Q: What does GGA-PBE give for WO3 (Pm-3m, cubic)?
A: The volume per atom is 13.8 Å³/atom.
Experimentally, WO3 (P21/c) has a volume of 13.22 Å³/atom (diffraction).

Q: What does GGA-PBEsol give for ScAl3C3 (P63/mmc, hexagonal) (+2.25% isotropic strain within the (0001) plane)?
A: The strain energy Es is 14.78 meV atom⁻¹ and the average in-plane normal stress (+ tensile, − compressive) is 9.287 GPa.

Q: What does GGA-PBE give for a 2D sheet of H4MgCdO4 (ε_biax = +4% in plane)?
A: The calculated band gap is 2.76 eV.

Q: What does AM05 give for TaNbRu5Pt (Pmm2, orthorhombic)?
A: The E_form is -0.30 eV/atom.

Task: estimate the PET-OMAD-S (machine-learned potential) result for MnP-type NiSi (Pnma) (+2.4% biaxial strain in the (100) plane, other dimensions held).
Answer: strain energy Es 14.75 meV atom⁻¹ and average in-plane normal stress (+ tensile, − compressive) 7.896 GPa

Task: estimate the GGA-PBEsol result for Pt3NiGe2Si2 (Pm, monoclinic) (+2% isotropic strain within the (100) plane).
Answer: volume per atom 15.2 Å³/atom

Task: estimate the r²SCAN result for WMoS2Se2 (Pm, monoclinic) (+3% isotropic strain within the (001) plane).
Answer: calculated smallest valence-to-conduction band gap at the same k-point 1.188 eV
Measurements on WMoS2Se2 (alloy, P63/mmc) find an optical gap of 1.74 eV (nanostructure, UV-Vis absorbance).

Q: What does r²SCAN give for a 2D sheet of InGa5Te6 (ε_biax = +2.4% in plane)?
A: The ionization potential is 5.42 eV.

Task: estimate the GGA-PBE result for Li2HfWS6 (R3) (remark: doubtful).
Answer: electron effective mass 1.21 m_0

Task: estimate the GGA-PBEsol result for MnFeCo6 (P4/mmm, tetragonal).
Answer: E_form 0.05 eV/atom

Q: What does GGA-PBE give for Zn2Ge2AsP3 (C2, monoclinic) (under 1.5 GPa pressure)?
A: The harmonic average of the effective mass of holes over crystal directions is 0.169 m_0.

Q: What does PET-OMat-S (machine-learned potential) give for YBi2FeO6 (R3)?
A: The Hill-averaged shear modulus GH is 34.20 GPa, the Young's modulus (Voigt–Reuss–Hill average) is 91.22 GPa, the elastic stiffness coefficient c11 is 166.6 GPa, the elastic stiffness coefficient c12 is 103.7 GPa, the elastic stiffness coefficient c13 is 48.56 GPa and the elastic stiffness coefficient c33 is 120.5 GPa.

Task: estimate the r²SCAN result for InGa4YN6 (P3m1, trigonal) (remark: doubtful: it includes the strain energy of another functional's geometry).
Answer: E_form -0.59 eV/atom

Q: What does GGA-PBEsol give for PbF2 (P212121, orthorhombic)?
A: The volume per atom is 17.7 Å³/atom.
Experimentally, PbF2 (Fm-3m) has a volume of 18.02 Å³/atom (diffraction).

Q: What does r²SCAN give for Ti (Fm-3m, cubic) ([110] axis strained uniaxially by +1.6%)?
A: The DOS near EF (about ±0.2 eV) is 1.527 states/eV per atom and the mean Fermi speed is 3.629 10⁵ m/s.

Task: estimate the WC result for Hf3TiN4 (Pm-3m, cubic) (remark: doubtful: it includes the strain energy of another functional's geometry).
Answer: E_form -1.85 eV/atom

Q: What does GGA-PBEsol give for K3SbS3 (R3c, rhombohedral)?
A: The density ρ is 2.732 g/cm3, the average nearest-neighbor distance is 2.731 Å, the a-axis length is 12.50 Å, the lattice parameter c is 9.035 Å and the mean K-site bond distance (CN = 3) is 3.141 Å.

Q: What does GGA-PBEsol give for a 2D sheet of HfPtS4 (ε_biax = +1% in plane)?
A: The calculated band gap is 0.88 eV.

Q: What does WC give for NbWV2O8 (Cmm2, orthorhombic) (remark: doubtful: it includes the strain energy of another functional's geometry)?
A: The E_form is -2.39 eV/atom.

Q: What does GGA-PBEsol give for a 2D sheet of WS2?
A: The electron affinity (EA) is 3.79 eV.

Q: What does HSE06@PBE give for WMoO6 (P21/m)?
A: The calculated smallest valence-to-conduction band gap at the same k-point is 3.530 eV.

Q: What does r²SCAN give for Pd2Ni2GeSi (P-6m2, hexagonal)?
A: The volume per atom is 13.0 Å³/atom.

Q: What does PBE+D3(BJ) give for Sb (R-3m, rhombohedral) (initial symmetry P21/m)?
A: The density ρ is 7.050 g/cm3, the average nearest-neighbor distance is 3.061 Å, the a-axis length is 4.322 Å, the lattice parameter c is 5.320 Å and the shortest Sb–X distance (X any atom) is 3.061 Å.
Experimentally, Sb (antimony, A7 (arsenic type), R-3m) has a density of 6.7 g/cm³.

Task: estimate the rVV10 result for WSe2 (P63/mmc, hexagonal) (in the WS2 lattice).
Answer: harmonic average of the effective mass of holes over crystal directions 0.828 m_0, Hill-averaged shear modulus GH 68.45 GPa, Young's modulus (Voigt–Reuss–Hill average) 171.2 GPa, elastic stiffness coefficient c11 265.2 GPa and elastic stiffness coefficient c12 65.30 GPa
Experimentally, WSe2 (1H monolayer, P63/mmc) has a hole mass of 0.42 m_e (monolayer, doped, scanning SET compressibility). Experimentally, WSe2 (P63/mmc) has a Young's modulus of 258.6 GPa (monolayer).

Q: What does GGA-PBE give for MnFe2Ni9 (Cmmm, orthorhombic) (+1.5% isotropic strain within the (100) plane)?
A: The magnetic moment is 1.22 μ_B/atom.

Task: estimate the GFN1-xTB (tight binding) result for Co2PtNiSi4 (Pm, monoclinic) (-1% isotropic strain within the (001) plane) (remark: doubtful: it relaxed to a cell whose proportions differ from the given one's by over 8%).
Answer: volume per atom 13.5 Å³/atom

Task: estimate the GGA-PBE result for In3Al2NSb4 (R3m) (remark: without LO-TO splitting).
Answer: highest-frequency Γ mode without LO–TO splitting 483 cm-1

Task: estimate the GGA-PBE result for PbZn5Se6 (P3m1, trigonal).
Answer: volume per atom 25.8 Å³/atom

Task: estimate the GGA-PBEsol result for SnGeSiSe6 (P2, monoclinic) (-0.8% isotropic strain within the (100) plane) (remark: doubtful).
Answer: harmonic average of the effective mass of holes over crystal directions 0.193 m_0

Q: What does optB86b-vdW give for SnMo3Te8 (Pmm2, orthorhombic) (remark: doubtful: it includes the strain energy of another functional's geometry)?
A: The E_form is -0.08 eV/atom.

Task: estimate the PET-OMAD-S (machine-learned potential) result for Al4P3As (R3m).
Answer: E_form -0.53 eV/atom

Task: estimate the GGA-PBE result for Ge2Sb2Te5 (Cm, monoclinic) ([001] axis strained uniaxially by +3%).
Answer: strain energy Es 3.995 meV atom⁻¹ and stress along the uniaxial loading direction (positive for tension) 1.224 GPa